Simulation summary

NiAl (10$\bar{1}$0) (R$\bar{3}$m), 6.2 Å film by RPBE => work function 4.22 eV; vs observed: NiAl (Pm-3m): work function = 4.8 eV (single crystal, (110) face)
Nb$_2$C (10$\bar{1}$0) (P$\bar{3}$m1), 21.7 Å film by revPBE => work function 2.57 eV
δ-Ni$_2$Si (100), 7.4 Å film by GGA-PBEsol => work function 4.76 eV; vs observed: Ni2Si (Pnma): work function = 4.9 eV
ZrPtSi (F-43m), (110) surface, 6.4 Å film by LDA => work function 4.17 eV